Computed values

Q: What does MACE-MPA-0+D3(BJ) (machine-learned potential) give for monoclinic NiP<sub>2</sub> (space group C2/c) ((100) plane strained biaxially by -1.6%)?
A: The mean atomic volume is 13.9 A^3/atom.
Measurements on unstrained NiP2 (C2/c) find a volume of 14.59 Å³/atom (diffraction).

Q: What does MACE-MPA-0+D3(BJ) (machine-learned potential) give for CuAu-ordered GaAlN<sub>2</sub>?
A: The mean atomic volume is 10.9 A^3/atom.

Q: What does PBE+D3(BJ) give for In<sub>5</sub>NP<sub>3</sub>As (space group Cc) (47% unlike-species pairs, Cc ordering)?
A: The mean atomic volume is 24.0 A^3/atom.

Q: What does LDA+U give for Ti<sub>3</sub>SnO<sub>8</sub> (space group Immm)?
A: The mean atomic volume is 10.8 A^3/atom.